Calculated properties

crystal & symmetry & method & volume [Å³/atom] & experimental value \\
\hline
InK2NaP2 & Ibam & r2SCAN+rVV10 & 26.9 & volume = 27.34 Å³/atom (diffraction) \\